Computed values

HSE06 run on RhPd intermetallic in P-3m1, (0001) slab, 8.9-Å-thick slab finished: density of states within about 0.2 eV of the Fermi level = 0.713 states/eV per atom
HSE03 run on Sc5Te3 (scandium telluride) in P-31m finished: density of states within about 0.4 eV of the Fermi level = 0.677 states/eV per atom
HSE06+D3(BJ) run on Pt3TaTeSe7 in Pm, sheet, 2 layers finished: density of states within about 0.2 eV of the Fermi level = 0.294 states/eV per atom
PET-OMat-S (machine-learned potential) run on Co5GeSi4 in P4/m, (110) surface, 18.1 Å film finished: surface energy = 0.78 J/m2
optB88-vdW run on SrPd2Sb2 in P4/nmm finished: density of states within about 0.2 eV of the Fermi level = 0.464 states/eV per atom
HSE06 run on Ti2Rh intermetallic in I4/mmm, sodium substitutional on rhodium (NaRh), site fraction 1/9 finished: density of states within about 0.4 eV of the Fermi level = 0.435 states/eV per atom
GGA-PBEsol run on TaV3O10 (tantalum vanadium oxide) in P1 finished: volume = 10.8 Å³/atom
r2SCAN+SOC run on Ca3Au4Sn intermetallic in R-3m, neutral vacancy on the calcium sublattice (VCa) (14-fold site), calculated in a cell of 32 atoms finished: density of states within about 0.4 eV of the Fermi level = 0.351 states/eV per atom
r2SCAN+rVV10 run on stannite Cu2ZnSiTe4 in I-42m, Mo substituting for Si, 1 in 5 finished: substitution energy = 1.16 eV
GGA-PBEsol run on Cd2SSe in P-1, P substituting for S (site 1 of 2), 1 in 9 finished: substitution energy = 1.86 eV
HSE06 run on Ca2B2SiO7 in P-42_1m, bismuth substitutional on calcium (BiCa), site fraction 1/8 finished: calculated widest gap near the Fermi level = 3.770 eV, calculated gap between filled and empty levels = 1.842 eV, net spin moment of the cell = 1 μB
SG4 run on FrRb2Br3 (francium rubidium bromide) in P-3m1, (10-10) slab, 4.3-Å-thick slab finished: calculated smallest direct gap = 3.299 eV
GGA-PBEsol run on NaBaHgBi intermetallic in F-43m, (110) slab, 8.5-Å-thick slab finished: ionization energy = 3.35 eV
GGA-PBEsol run on Ca2Mg6Y intermetallic in P6/mmm finished: elastic constant C44 = 11.30 GPa, Poisson's ratio (Hill average) = 0.266, longitudinal speed of sound in a polycrystal = 5.051 km/s, transverse speed of sound in a polycrystal = 2.850 km/s, elastic Debye temperature = 314.1 K
HSE06 run on Ru2CoNi2Al3 intermetallic in R3m finished: density of states within about 0.4 eV of the Fermi level = 0.327 states/eV per atom, spin polarisation near the Fermi level = -21.93 %, largest spin moment on one atom = 2.304 μB
r2SCAN+SOC run on HfIrIn intermetallic in P-62m, neutral iridium-on-indium antisite defect (IrIn), calculated in a cell of 27 atoms finished: density of states within about 0.4 eV of the Fermi level = 0.493 states/eV per atom
r2SCAN+SOC run on Sc2AsSb in C2/m finished: density of states within about 0.4 eV of the Fermi level = 0.171 states/eV per atom
HISS run on TiSe2 in Fd-3m, (001) surface, 7.5 Å film finished: calculated band gap = 0.79 eV; vs expt.: bulk TiSe2 (1T, normal state (1x1x1), P-3m1): band gap = 0.08 eV (300 K, ARPES)
r²SCAN run on CoPTe in Pmn21, neutral Co-on-P antisite, 24-atom cell (remark: doubtful: the average over energy may be far from the value at the Fermi level itself, and can even change the other way) finished: density of states within about 0.4 eV of the Fermi level = 0.248 states/eV per atom
MS2 run on Ca3AuIn3Si2 (calcium gold indium silicide) in P-62m finished: density of states within about 0.4 eV of the Fermi level = 0.219 states/eV per atom
vdW-DF run on Rb2AgRhCl6 in Fm-3m, (110) surface, 7.0 Å film finished: electron affinity = 5.11 eV
PET-OMAD-S (machine-learned potential) run on skippenite (Bi2Se2Te) in R-3m, Cl substituting for Te, 1 in 7 (remark: doubtful: it includes the strain energy of another functional's geometry) finished: substitution energy = -0.93 eV
LDA run on LiTlSe2 in I-42d, (110) surface, 8.4 Å film finished: ionization energy = 5.91 eV
rev-vdW-DF2 run on Hf3Zr3Ti2N8 (hafnium zirconium titanium nitride) in Cm, neutral vacancy on the nitrogen sublattice (VN) (next to 2 Ti and 4 Zr), calculated in a cell of 48 atoms finished: density of states within about 0.4 eV of the Fermi level = 0.375 states/eV per atom
GGA-PBEsol run on LiSc2BiO6 (lithium scandium bismuth oxide) in R3 finished: shear modulus (Hill average) = 56.28 GPa, Young's modulus (Hill average) = 144.7 GPa, elastic constant C11 = 206.4 GPa, elastic constant C12 = 93.76 GPa, elastic constant C13 = 63.18 GPa
HISS run on TiMo2Si2C5 in P3m1, indium substitutional on silicon (InSi) (site 1 of 2), site fraction 1/8 finished: density of states within about 0.4 eV of the Fermi level = 0.319 states/eV per atom
HSE06 run on Rb2CdSe2O6 in R-3m, sulfur substitutional on selenium (SSe), site fraction 1/6 finished: calculated widest gap near the Fermi level = 4.803 eV, calculated gap between filled and empty levels = 4.803 eV; vs expt.: undoped Rb2CdSe2O6 (R-3m): band gap = 4.75 eV (powder, UV-vis diffuse reflectance)
HSE12s run on LaFeSi2 (lanthanum iron silicide) in Cmcm finished: density of states within about 0.2 eV of the Fermi level = 0.364 states/eV per atom
optB88-vdW run on SnGe (tin germanide) in P6_3/mmc, (0001) slab, film thickness: 14.1 Å, termination: H (remark: doubtful: it includes the strain energy of another functional's geometry) finished: surface energy relative to the bulk and H2 molecules = 0.535 J/m²
SCAN0 run on In8P4As3Sb in P3m1 finished: calculated widest gap near the Fermi level = 0.599 eV, calculated gap between filled and empty levels = 0.599 eV
HSE12s run on indium(III) phosphide (100) in P4_2/mnm, 14.3-Å-thick slab finished: calculated smallest direct gap = 1.808 eV; vs expt.: bulk InP (cubic (-43m), F-43m): band gap = 1.35 eV
optB88-vdW run on MgCd5Se2Te4 in P3m1, antimony substitutional on tellurium (SbTe) (site 3 of 4), site fraction 1/12 (remark: doubtful: the moment doesn't fit the electron count, so bands are partly filled on this k-mesh) finished: net spin moment of the cell = 0.552 μB, largest spin moment on one atom = 0.243 μB